Calculated properties

r2SCAN run on ordered Hf₀.₇₅Zr₀.₂₅O₂ in P1, Va_O⁰ center (site 1 of 8), 36-atom cell finished: theoretical largest eigenvalue gap in the neighborhood of the Fermi level = 2.946 eV, theoretical HOMO-LUMO gap = 1.157 eV
r2SCAN run on Cd₆SSe₅ in R3, Cu_Cd center (site 1 of 4), 1 in 12 (remark: doubtful: the moment doesn't fit the electron count, so bands are partly filled on this k-mesh) finished: theoretical largest eigenvalue gap in the neighborhood of the Fermi level = 0.866 eV, theoretical HOMO-LUMO gap = 0.000 eV
r²SCAN+D4 run on Mg4Zn3O7 in C2/m finished: theoretical largest eigenvalue gap in the neighborhood of the Fermi level = 2.966 eV, theoretical HOMO-LUMO gap = 2.966 eV
r²SCAN+D3(BJ) run on CdI2-type SnSe₂ finished: theoretical largest eigenvalue gap in the neighborhood of the Fermi level = 1.012 eV, theoretical HOMO-LUMO gap = 1.012 eV; vs expt.: band gap = 1.03 eV (CdI2 type, single crystal, 77 K, indirect, forbidden transitions, phonon energy ignored, optical absorption edge)
PBE run on CuSbS₂ in Pnma, Se_S center (3-fold site), 1 in 16 finished: theoretical largest eigenvalue gap in the neighborhood of the Fermi level = 0.614 eV, theoretical HOMO-LUMO gap = 0.614 eV; vs expt.: undoped CuSbS2 (Pnma): band gap = 1.5 eV
HSE06 run on HfZrTiGeO₈ in I4̄, Liᵢ⁰ center, 24-atom cell (remark: doubtful: the run may have ended in a false, metastable or unconverged electronic or spin state) finished: theoretical largest eigenvalue gap in the neighborhood of the Fermi level = 4.670 eV, theoretical HOMO-LUMO gap = 0.000 eV, total spin magnetic moment of the cell = 0.002 Bohr magnetons, maximum local spin moment = 0.001 Bohr magnetons
PBE+D3 run on ordered Ga₀.₅Al₀.₅N in P3m1, Pb_Ga center (site 1 of 2), 25% Pb (remark: doubtful) finished: theoretical largest eigenvalue gap in the neighborhood of the Fermi level = 0.714 eV
HSE06@PBE run on cesium lead oxide (Cs₂PbO₃) in Cmc2₁ finished: theoretical largest eigenvalue gap in the neighborhood of the Fermi level = 2.954 eV, theoretical HOMO-LUMO gap = 2.954 eV
B3LYP run on Pb3ZrTi2O9 in P4mm finished: theoretical largest eigenvalue gap in the neighborhood of the Fermi level = 3.276 eV, theoretical HOMO-LUMO gap = 3.276 eV
HSE06@PBE run on ordered In₀.₁₂₅Ga₀.₈₇₅N in P3m1, In_Ga⁰ center (site 7 of 7), 48-atom cell finished: theoretical largest eigenvalue gap in the neighborhood of the Fermi level = 2.077 eV, theoretical HOMO-LUMO gap = 2.077 eV
PBE+D3 run on ordered Si₁.₅Ge₁.₅N₄ in Pm finished: theoretical largest eigenvalue gap in the neighborhood of the Fermi level = 3.068 eV, theoretical HOMO-LUMO gap = 3.068 eV
HSE06@PBE run on magnesium mercury indium sulfide (MgHgIn₄S₈) in F4̄3m finished: theoretical largest eigenvalue gap in the neighborhood of the Fermi level = 1.882 eV, theoretical HOMO-LUMO gap = 1.882 eV
AM05 run on Li₃Cl₂Br in C2/m, Te_Br center, 1 in 5 finished: theoretical largest eigenvalue gap in the neighborhood of the Fermi level = 3.617 eV, theoretical HOMO-LUMO gap = 0.540 eV
HSE06 run on TiSnSe4 in P3m1, Cr substituting for Sn, 1 in 4 (remark: doubtful: the moment doesn't fit the electron count, so bands are partly filled on this k-mesh) finished: theoretical largest eigenvalue gap in the neighborhood of the Fermi level = 0.228 eV, theoretical HOMO-LUMO gap = 0.000 eV, total spin magnetic moment of the cell = 2.5 Bohr magnetons, maximum local spin moment = 3.111 Bohr magnetons
WC run on C in Fd3̄m finished: theoretical largest eigenvalue gap in the neighborhood of the Fermi level = 4.078 eV, theoretical HOMO-LUMO gap = 4.078 eV; vs expt.: band gap = 5.33 eV (diamond, indirect)
PBE run on LaZnPO in Pmmn, under +0.5% of biaxial strain in the (100) plane (on the ordered crystal's own axes) finished: theoretical largest eigenvalue gap in the neighborhood of the Fermi level = 0.632 eV, theoretical HOMO-LUMO gap = 0.632 eV; vs expt.: unstrained LaZnPO (phase not stated): optical gap = 1.7 eV (direct allowed; weak absorption tail below 3 eV, assigned with bulk data and calculations, optical absorption)
HSE06 run on Na2ClBr in R-3m, neutral Na-on-Br antisite, 28-atom cell finished: theoretical largest eigenvalue gap in the neighborhood of the Fermi level = 4.067 eV, theoretical HOMO-LUMO gap = 2.084 eV
HSE06@PBE run on SnZnSSe in R3m, Va_Se⁰ center, 28-atom cell finished: theoretical largest eigenvalue gap in the neighborhood of the Fermi level = 0.777 eV, theoretical HOMO-LUMO gap = 0.777 eV
LDA run on CsCl-type CsBr in Pm3̄m finished: theoretical largest eigenvalue gap in the neighborhood of the Fermi level = 4.368 eV, theoretical HOMO-LUMO gap = 4.368 eV; vs expt.: band gap = 7.3 eV (CsCl type, mostly low-temperature values)
GFN1-xTB (tight binding) run on ordered Ge₀.₁₂₅Si₀.₈₇₅ in R3m, B_Si center (site 6 of 7), 1 in 28 finished: theoretical largest eigenvalue gap in the neighborhood of the Fermi level = 0.339 eV, theoretical HOMO-LUMO gap = 0.000 eV
GFN1-xTB (tight binding) run on ordered MoSe₁.₂₅S₀.₇₅ in Cm (remark: doubtful: it relaxed to a cell whose proportions differ from the given one's by over 8%) finished: theoretical largest eigenvalue gap in the neighborhood of the Fermi level = 0.971 eV, theoretical HOMO-LUMO gap = 0.971 eV
r2SCAN run on scandium cadmium indium oxide (ScCdInO₄) in R3m, Pb_In center, 1 in 4 finished: theoretical largest eigenvalue gap in the neighborhood of the Fermi level = 0.831 eV, theoretical HOMO-LUMO gap = 0.000 eV
HSE06 run on hexagonal LiI, Liᵢ⁰ center, under -1.2% of biaxial strain in the (0001) plane, 36-atom cell finished: theoretical largest eigenvalue gap in the neighborhood of the Fermi level = 3.719 eV, theoretical HOMO-LUMO gap = 1.429 eV, total spin magnetic moment of the cell = 1 Bohr magnetons, maximum local spin moment = 0.085 Bohr magnetons; vs expt.: LiI (P63mc): optical gap = 6.12 eV (film, exciton spectrum)
HSE06 run on ScInSi₂O₇ in C2, Sb_Si center, 1 in 6 finished: theoretical largest eigenvalue gap in the neighborhood of the Fermi level = 2.599 eV, theoretical HOMO-LUMO gap = 1.293 eV, total spin magnetic moment of the cell = 1 Bohr magnetons, maximum local spin moment = 0.232 Bohr magnetons